First-principles data

Ta₂W₄Ru in R-3m; PBEsol; E_f: -0.09 eV/atom
HgPb₂ZnTe₄ in C2/m; HSE06; DOS within ~0.2 eV of EF: 0.084 states/eV per atom
zinc-blende InN; PET-OMat-S (machine-learned potential); volume: 16.1 Å3/atom [lab value: InN (P63mc): volume = 15.39 Å³/atom (diffraction)]
CoCu5 in P4/mmm; PBEsol; E_f: 0.07 eV/atom
CsKPdSi₂ in P-6m2; PBEsol (remark: without LO-TO splitting); highest phonon wavenumber at q = 0 (without LO–TO splitting): 646 cm^-1
Ba₂FeH₆ in Fm-3m; PET-OMat-S (machine-learned potential) (remark: without LO-TO splitting); highest phonon wavenumber at q = 0 (without LO–TO splitting): 1572 cm^-1
VSnO₄ in I4₁md; PBEsol; volume: 10.9 Å3/atom
Ti2RhNi in P4/mmm; r2SCAN (remark: without LO-TO splitting); highest phonon wavenumber at q = 0 (without LO–TO splitting): 308 cm^-1
Mg₆CdZnS₈ in P4/mmm; BLYP (remark: doubtful: it includes the strain energy of another functional's geometry); E_f: -1.30 eV/atom
MoTe₂ in P6₃mc; r²SCAN+rVV10; average κL at 300 K: 17.07 W/m-K; phonon thermal conductivity κph in the plane normal to c at 300 K: 25.11 W/m-K; mean phonon thermal conductivity κph at 300 K, excluding phonon-isotope scattering: 18.26 W/m-K [lab value: MoTe2 (P63/mmc): thermal conductivity = 2.5 W/(m K) (single crystal, along c, 300 K, TDTR), thermal conductivity = 19 W/(m K) (single crystal, in the basal plane, 300 K, beam-offset TDTR)]
GaAl₃N₃As in Pm, uniaxially strained by +1.6% along [100]; AM05; DOS within ~0.2 eV of EF: 0.080 states/eV per atom; strain energy Es: 2.304 meV/atom; σ (uniaxial, tension positive): 3.611 GPa
TaRh in P2₁/m; SG4; DOS within ~0.2 eV of EF: 0.665 states/eV per atom; average vF: 4.697 10⁵ m/s; free-carrier plasma energy averaged over all directions: 5.416 eV; orientation-averaged ρλ product: 9.317 10⁻¹⁶ Ω m²; total energy with respect to the P4/mmm structure: 13.62 meV/atom
MgAl₂GeN₄ in I-42m; PBEsol; E_f: -1.04 eV/atom
Ga₄PAs₂Sb in P-4m2; r²SCAN-L; volume: 23.7 Å3/atom
Zn2SSe in P3m1, at 1 GPa; HSE06; calculated band gap: 2.74 eV
SrMgTi2N4 in P4mm; PBEsol; hole effective mass mh* harmonically averaged over directions: 0.356 m_e
CdCo2O3 in P3m1; PBEsol (remark: not the ground state); speed of sound (shear waves, polycrystal): 1.528 km/s; θD from elastic constants: 224.0 K
Li₂BaCaAs₂ in P-3m1, lattice fixed to that of Li₂BaCaP₂; HSE06; lowest optical phonon frequency at Γ (imaginary shown as negative): 84.19 cm^-1
Ga₄P₂AsSb in P-42m; GFN1-xTB (tight binding); second-order elastic constant C44: 36.32 GPa; Poisson's ratio (Voigt–Reuss–Hill average): 0.308; Vickers hardness HV from an empirical formula: 4.217 GPa; longitudinal sound speed in the polycrystalline material: 4.686 km/s; speed of sound (shear waves, polycrystal): 2.469 km/s; θD from elastic constants: 283.5 K
WSSe in P3m1; GFN1-xTB (tight binding) (remark: doubtful: it relaxed to a cell whose proportions differ from the given one's by over 8%); calculated lowest direct band-gap energy E_dir: 1.544 eV [lab value: WSSe (alloy, P63/mmc): optical gap = 1.77 eV (1 layer, micro-photoluminescence peak)]
BaCa₂Al in P4/mmm; LDA; E_f: -0.11 eV/atom
InAl₄N₅ in R-3m; SCAN+rVV10; volume: 9.0 Å3/atom
hexagonal diamond Si in P63/mmc; r²SCAN+rVV10; calculated band gap: 0.57 eV [lab value: band gap = 1.2 eV (4-layer polytype, optical transmission)]
Sn₂HgO₂Cl₂ in C2/m; r²SCAN+rVV10 (remark: without LO-TO splitting); highest phonon wavenumber at q = 0 (without LO–TO splitting): 502 cm^-1
YAg2In in I4/mmm; HISS; DOS within ~0.4 eV of EF: 0.269 states/eV per atom
YCuGa₅ in P4/mmm; LDA; DOS within ~0.2 eV of EF: 0.402 states/eV per atom
antiperovskite Ca₃AuN; PBEsol; volume: 21.6 Å3/atom [lab value: volume = 22.42 Å³/atom (diffraction)]
Ge₂SSe₂Te in P3m1; BEEF-vdW; E_f: -0.06 eV/atom
scheelite-type YVO₄; HSEsol (remark: without LO-TO splitting); highest phonon wavenumber at q = 0 (without LO–TO splitting): 889 cm^-1 [lab value: highest zone-centre phonon = 828 cm⁻¹ (Raman scattering)]
NbRuIrCo in Pmmm, biaxial ε∥ = -0.8%, (001) plane; HSE06; volume: 13.4 Å3/atom
Sr₄SnTe₅ in I4/mmm; HSE06; calculated band gap: 1.21 eV
Cd₄BeTe₅ in Imm2; PET-MAD-S 1.6 (machine-learned potential); lowest optical phonon frequency at Γ (imaginary shown as negative): 29.08 cm^-1; average κL at 300 K: 3.603 W/m-K; mean phonon thermal conductivity κph at 300 K, excluding phonon-isotope scattering: 3.655 W/m-K